Simulation summary

Task: estimate the PBEsol result for tetragonal AlC$_2$GaTi$_6$ (space group P4/mmm).
Answer: formation energy from the elements -0.67 eV per atom

Task: estimate the AM05 result for gamma-iron(II) orthosilicate (remark: doubtful: it includes the strain energy of another functional's geometry).
Answer: formation energy from the elements -1.67 eV per atom
Measurements on Fe2SiO4 (Fd-3m) find a formation enthalpy of -1472 kJ/mol (298.15 K).

Q: What does r2SCAN give for tetragonal GeSc$_2$Se$_2$Te$_2$ (space group I$\bar{4}$m2)?
A: The formation energy from the elements is -1.12 eV per atom.

Task: estimate the PBE+D3(BJ) result for cubic Ag$_2$BiHg (space group F$\bar{4}$3m).
Answer: formation energy from the elements 0.22 eV per atom

Q: What does PET-OMAD-S (machine-learned potential) give for Pt4GeSi3 (space group Pm)?
A: The formation energy from the elements is -0.68 eV per atom.

Task: estimate the rSCAN result for cubic cobalt monosilicide (space group F$\bar{4}$3m).
Answer: formation energy from the elements 0.55 eV per atom
When CoSi (P213) is measured, the formation enthalpy is -100.4 kJ/mol (298 K).

Q: What does PBE give for orthorhombic CHf$_2$N$_3$Ti$_2$ (space group Pmm2)?
A: The formation energy from the elements is -1.50 eV per atom.

Q: What does MACE-MPA-0 (machine-learned potential) give for MoNbN2 (space group P4/mmm)?
A: The formation energy from the elements is -0.49 eV per atom.